Computed values

crystal; space group; case; theory; remark; result; experiment
Mg4SiGe3N8; P1; -; HSE; -; calculated band gap 4.59 eV; -
MgO; P4_2/mnm, No. 136; -; PET-MAD-S 1.6 (machine-learned potential); -; atomic volume 12.4 Å^3/atom; MgO (Fm-3m): volume = 9.35 Å³/atom (300 K, diffraction)
MgIn2HfO6; R3, No. 146; -; SevenNet-l3i5 (machine-learned potential); -; incompressibility 150 GPa; -
Ba3Fe2PbO9; P-3m1, No. 164; -; HSE; not the ground state; formation energy per atom -1.86 eV atom⁻¹; -
MgZnHfO4; Cm, No. 8; -; r²SCAN; -; "mean high-frequency relative permittivity 3.521; directionally averaged long-wavelength refractive index 1.876"; -
MnAu2Ga; Fm-3m, No. 225; under uniaxial strain of +2.4% in the [110] direction, other dimensions fixed; MACE-MPA-0 (machine-learned potential); without LO-TO splitting; highest-frequency Γ mode without LO–TO splitting 150 cm⁻¹; -
GeBiTe3; R-3, No. 148; -; HSE06+D3(BJ); without LO-TO splitting; highest-frequency Γ mode without LO–TO splitting 301 cm⁻¹; -
Al5Bi3Se3; Pmm2, No. 25; -; HSE12s+SOC; -; me* 0.10 m_e; -